Calculated properties

PBE+U gives 6H-perovskite Ba3Ir2NiO9 a cell volume per atom of 13.9 Å^3/atom.
GGA-PBEsol gives Cu3Au-type Mg3In a cell volume per atom of 22.1 Å^3/atom.
MACE-MPA-0 (machine-learned potential) predicts that Pb3HfZr2O9 (Cmmm) has a cell volume per atom of 14.8 Å^3/atom.
GFN1-xTB (tight binding) predicts that ordered GaP0.5As0.5 (P-4m2) (+1% biaxial strain parallel to (100)) has a cell volume per atom of 23.6 Å^3/atom.
GGA-PBEsol predicts that YSc2InN4 (Cm) ([100] axis strained uniaxially by +1.5%) has a cell volume per atom of 12.4 Å^3/atom.
Experiment gives unstrained MoO3 (Pnma) a volume of 12.69 Å³/atom (diffraction). r2SCAN+rVV10 gives MoO3-II (P21/m) (+0.8% uniaxial strain along [010]) a cell volume per atom of 12.4 Å^3/atom.
GGA-PBEsol predicts that Na2PdC2 (P-3m1) (+2% biaxial strain parallel to (0001)) has a cell volume per atom of 18.6 Å^3/atom.
rev-vdW-DF2 predicts that ordered Ge0.5Sn0.5MoTe3 (R3) has a cell volume per atom of 29.0 Å^3/atom.
SevenNet-l3i5 (machine-learned potential) gives CoAg (Pm-3m) a cell volume per atom of 14.8 Å^3/atom.
WC gives Sr3O2Se (P-3m1) a cell volume per atom of 20.6 Å^3/atom.
GFN1-xTB (tight binding) gives Ga2AlP3 (I-4m2) (-2.4% biaxial strain parallel to (001)) a cell volume per atom of 21.6 Å^3/atom.
SevenNet-l3i5 (machine-learned potential) predicts that HgSnSiO (R3m) has a cell volume per atom of 23.9 Å^3/atom.
PBE+D3(BJ) gives TaMoS4 (P-3m1) a cell volume per atom of 18.1 Å^3/atom.
MACE-MPA-0 (machine-learned potential) gives TiCoCuAl (Pmmm) a cell volume per atom of 13.0 Å^3/atom.
GFN1-xTB (tight binding) gives ordered NiSi0.75Ge0.25 (Pm) (remark: doubtful: it relaxed to a cell whose proportions differ from the given one's by over 8%) a cell volume per atom of 13.8 Å^3/atom.
SevenNet-l3i5 (machine-learned potential) gives PbFe2TiO6 (R3) a cell volume per atom of 12.0 Å^3/atom.
r2SCAN meta-GGA gives Hf3Nb3C4 (P3m1) (P = 4 GPa) a cell volume per atom of 13.9 Å^3/atom.
SevenNet-l3i5 (machine-learned potential) predicts that LiSbOS (R3m) has a cell volume per atom of 16.5 Å^3/atom.
As measured, AgAlO2 (P63/mmc) has a volume of 11.09 Å³/atom (diffraction). PET-OMat-S (machine-learned potential) predicts that delafossite silver aluminate (R-3m) has a cell volume per atom of 10.8 Å^3/atom.
r2SCAN meta-GGA predicts that ordered AgI0.5Br0.5 (P4/mmm) has a cell volume per atom of 26.7 Å^3/atom.
PET-MAD-S 1.6 (machine-learned potential) predicts that ordered Sc0.75In0.25N (I4/mmm) (+1% biaxial strain parallel to (001)) has a cell volume per atom of 11.8 Å^3/atom.
In the lab, unstrained ZrO2 (P21/c) shows a volume of 11.72 Å³/atom (diffraction). DFT-LDA predicts that monoclinic ZrO2 (P21/c) (+1.5% biaxial strain in the (001) plane) has a cell volume per atom of 11.5 Å^3/atom.
GGA-PBE predicts that MgZn2O3 (P3m1) has a cell volume per atom of 12.3 Å^3/atom.
RPBE gives MgNiPCl (I-4m2) a cell volume per atom of 18.4 Å^3/atom.
GGA-PBEsol gives WTiGe2 (Pmm2) a cell volume per atom of 15.4 Å^3/atom.
PBE+U predicts that Co5B3O9F (Cm) has a cell volume per atom of 10.2 Å^3/atom.
MACE-MPA-0 (machine-learned potential) predicts that CaZrNi2Pb (Cmmm) (at 2 GPa) has a cell volume per atom of 19.0 Å^3/atom.
GFN1-xTB (tight binding) gives Ga4NP2As (Amm2) (P = 8 GPa) a cell volume per atom of 18.6 Å^3/atom.
r2SCAN meta-GGA gives Ru7Rh2Pt5 (P3m1) (+1.6% biaxial strain parallel to (10-10)) a cell volume per atom of 14.5 Å^3/atom.
MACE-MPA-0 (machine-learned potential) gives LaScInBiO6 (Pm) a cell volume per atom of 15.2 Å^3/atom.
PET-OMat-S (machine-learned potential) gives ordered K0.5Na0.5CrF4 (Immm) a cell volume per atom of 15.3 Å^3/atom.
GGA-PBEsol gives Fe2Pt3Pd3 (P4mm) a cell volume per atom of 14.2 Å^3/atom.